Calculated properties

[LDA] Ti-Au-Tl compound TiAuTl2 in P4/mmm, #123: mean density of states in a window of roughly ±0.2 eV centred on EF = 0.543 states/eV per atom, mean Fermi velocity ⟨vF⟩ = 4.264 10⁵ m/s
[r2SCAN] Hf6Sb2As in P-62m, #189: a-axis length = 7.513 Å, unit-cell parameter c = 3.839 Å, density = 12.29 g/cm3, ⟨dNN⟩ = 2.810 Å
[r2SCAN] Mn-Co-Pd compound MnCo4Pd4 in I4/mmm, #139: transverse wave speed cT in a polycrystalline solid = 2.485 km s⁻¹, Debye temperature from elastic wave velocities = 350.8 K
[LDA+SOC] Ta3RhFe2Al3 in P-62m, on the lattice of Hf3RhFe2Al3: calculated band gap = 0.0 eV
[HSE06+D3(BJ)] ZnSe (zinc selenide) in R-3m, #166: calculated band gap = 2.9 eV; vs observed: ZnSe (cubic, F-43m): band gap = 2.8 eV
[HSE06] Li7TaO6 (lithium tantalum oxide) in R3, #146, strained +1.5% in shear between [11-20] and [1-100]: calculated lowest direct bandgap = 6.366 eV, hole effective mass mh* harmonically averaged over directions = 1.147 m_e, energy relative to the unstrained structure = 0.365 meV per atom, stress in shear = 0.849 GPa
[r2SCAN] Ni-Hg-Al compound Ni3HgAl2 in P4/mmm, #123, same cell size and shape as Ni3ZnAl2: ⟨dNN⟩ = 2.424 Å, average nearest-neighbor distance at the 8-coordinate Hg site = 2.652 Å
[r2SCAN] ordered Ga0.75Al0.25P0.25Sb0.75 in R3m, #160: formation energy = -0.3 eV per atom
[vdW-DF-cx] NiS2 in P-3m1: C13 = 38.76 GPa, C33 = 74.03 GPa, C44 = 29.17 GPa, Poisson's ratio (Voigt–Reuss–Hill average) = 0.266
[BEEF-vdW] Ba2CoNaN in P4/mmm: C33 = 162.0 GPa, C44 = 16.49 GPa, Poisson's ratio (Voigt–Reuss–Hill average) = 0.271, longitudinal wave velocity of the polycrystalline aggregate = 3.777 km s⁻¹, transverse wave speed cT in a polycrystalline solid = 2.118 km s⁻¹, Debye temperature from elastic wave velocities = 236.9 K
[EAM (force field)] TiCu5 in F-43m: bulk elastic modulus = 107 GPa
[PBEsol+DMFT] Nb-Os-Sn compound Nb2Os3Sn2 in R3m, #160: maximum long-time d-shell magnetic moment in the paramagnetic phase = 0.061 μB, largest instantaneous d-shell magnetic moment = 1.675 μB
[WC] Ga in Im-3m, #229: V/N = 18 Å³ per atom; vs observed: Ga (Cmcm): volume = 18.63 Å³/atom (220 K, diffraction)
[PET-OMat-S (machine-learned potential)] Fe2AlGe in Fmm2: bulk elastic modulus = 176 GPa
[HSE06] Fe5Ru4Si3 (iron ruthenium silicide) in Imm2, #44, same cell size and shape as Fe5Co4Si3: magnetization M = 1.3 μ_B/atom
[PBEsol+DMFT] A15 V3Au in Pm-3n, +2% uniaxial strain along [110], other dimensions held: maximum long-time d-shell magnetic moment in the paramagnetic phase = 0.585 μB, largest instantaneous d-shell magnetic moment = 2.016 μB, quasiparticle mass enhancement = 1.559